First-principles data

Compound, Space group, observed, Method, Average volume per atom [Å3/atom]
tetragonal Zr2VAl, #123, -, r2SCAN meta-GGA, 19.2
kröhnkite-type Na2Fe(SO4)2·2H2O, -, -, r²SCAN+U, 10.2
Y2ScInC, P4/mmm, -, r2SCAN meta-GGA, 22.1
orthorhombic BaV(BF4)F6, #62, -, r2SCAN meta-GGA, 15.5
orthorhombic Ta6Mo5Pd, #71, -, r2SCAN meta-GGA, 16.6
Hf3CoC, Cmcm, -, r2SCAN meta-GGA, 16.0
monoclinic CoInTiS3, #11, -, r2SCAN meta-GGA, 20.5
orthorhombic Ni5Pt6As, #71, -, r2SCAN meta-GGA, 13.5
cubic K2B6H6, #225, volume = 12.33 Å³/atom (diffraction), r2SCAN meta-GGA, 12.1
cubic LaAgAuIn, #216, -, r2SCAN meta-GGA, 23.2
triclinic MgSnP2O7, #2, -, r2SCAN meta-GGA, 12.6
triclinic C2H8CdN4O8Re2S2, #2, "volume = 12.76 Å³/atom (292 K, diffraction)", r²SCAN+rVV10, 12.2
triclinic Cs4(HSeO4)(HSO4)3, #1, -, r2SCAN meta-GGA, 16.8
tetragonal Ca5Mg3, #123, -, r2SCAN meta-GGA, 34.4
orthorhombic EuY3, #44, -, r2SCAN meta-GGA, 34.9
monoclinic ScNb(PO4)2(SO4), #9, -, r2SCAN meta-GGA, 14.6